First-principles data

Within LDA, InGaAsBi (Pmm2) (-2.4% biaxial strain in the (100) plane) (remark: doubtful) is found to have a near-Fermi-level density of states (DOS, window half-width ≈ 0.2 eV) of 0.089 states/eV per atom.
Within PBE+U, Ca₂FeIn₂O₆ (No. 12) is found to have a magnetic moment per atom of 0.0 Bohr magnetons per atom.
Within mBJ, SrFe₂HfO₆ (No. 146) is found to have a max. atomic spin moment m_s of 4.029 μ_B.
Pb₂TiNbO₆ (No. 123) was studied in rVV10 (remark: doubtful: it includes the strain energy of another functional's geometry), where its enthalpy of formation equals -2.4 eV per atom.
FeCo₇ (No. 123) (uniaxial [100] strain of -1.5%, laterally clamped) was studied in vdW-DF-C09, where its near-Fermi-level density of states (DOS, window half-width ≈ 0.2 eV) equals 1.177 states/eV per atom, its spin polarization near the Fermi level equals -53.46 % and its max. atomic spin moment m_s equals 2.516 μ_B.
As measured, LaCoAl4 (Pmma) has a volume of 18.40 Å³/atom (diffraction). LaCoAl₄ (No. 51) was studied in MACE-MPA-0 (machine-learned potential), where its volume per atom equals 18 Å3/atom.
Within SevenNet-l3i5 (machine-learned potential), TiWCoAl₅ (No. 123) (remark: without LO-TO splitting) is found to have a highest Γ-point phonon frequency of 383 cm-1.
Experimentally, unstrained Fe0.5Pd0.5 (alloy, Fm-3m) has a saturation moment per atom of 1.586 μB. PdFe (Pm-3m) (on the lattice of CoFe) was studied in LDA, where its magnetic moment per atom equals 1.3 Bohr magnetons per atom.